Computed values

| formula | space group | system | functional | remark | volume [Å³ per atom] | measured |
|---|---|---|---|---|---|---|
| alpha-MoB<sub>2</sub> | P6/mmm, no. 191 | - | DFT-r2SCAN | - | 8.7 | volume = 8.36 Å³/atom (diffraction) |
| Ca3ZnO | Pm-3m | -2% biaxial strain in the (110) plane | DFT (LDA) | - | 20.1 | - |
| CoRh<sub>2</sub>S<sub>4</sub> | Fd-3m, no. 227 | - | PET-OMat-S (machine-learned potential) | - | 16.1 | - |
| SiH<sub>4</sub> | C2/c, no. 15 | under 8 GPa | rev-vdW-DF2 | doubtful: two programs disagree under rev-vdW-DF2 | 7.8 | - |
| CoPdNi6 | P-6m2 | - | DFT-r2SCAN | - | 11.2 | - |
| ordered Hf<sub>0.75</sub>Zr<sub>0.25</sub>Ru | C2/m, no. 12 | - | DFT-PBEsol | - | 16.6 | - |
| In<sub>3</sub>GaAs<sub>2</sub>Sb<sub>2</sub> | Pmm2, no. 25 | +1.5% (001) biaxial strain | GAM | - | 33.6 | - |
| PbSi<sub>7</sub>C<sub>3</sub>Ge<sub>5</sub> | R3m, no. 160 | under 8 GPa | PET-MAD-S 1.6 (machine-learned potential) | - | 16.8 | - |
| La<sub>4</sub>Cu<sub>4</sub>As<sub>3</sub>P | Imm2, no. 44 | under 1.5 GPa | DFT-r2SCAN | - | 20.8 | - |
| Ru<sub>8</sub>Ga | I4/mmm, no. 139 | - | DFT-PBEsol | - | 13.5 | - |
| Ag<sub>2</sub>HgSiS<sub>4</sub> | Pmn2<sub>1</sub>, no. 31 | -1.5% (001) biaxial strain | DFT-HSE06 | - | 22.2 | - |
| RbKH<sub>2</sub>S<sub>2</sub>O<sub>6</sub> | P1, no. 1 | ε_[001] = -1.5%, uniaxial | DFT-PBEsol | - | 14.0 | - |
| GaB<sub>4</sub>P<sub>5</sub> | R3m, no. 160 | -1% (0001) biaxial strain | PET-OMat-S (machine-learned potential) | - | 13.1 | - |
| CoInRu<sub>4</sub> | Pm, no. 6 | - | MACE-MPA-0 (machine-learned potential) | - | 14.5 | - |
| ordered SnS<sub>1.5</sub>Se<sub>0.5</sub> | P3m1, no. 156 | +3% (0001) biaxial strain | rev-vdW-DF2 | - | 24.6 | - |
| AgInS<sub>2</sub> | R-3m, no. 166 | under 4 GPa | DFT-HSE06 | - | 19.1 | AgInS2 (R-3m) at ambient pressure: volume = 19.76 Å³/atom (diffraction) |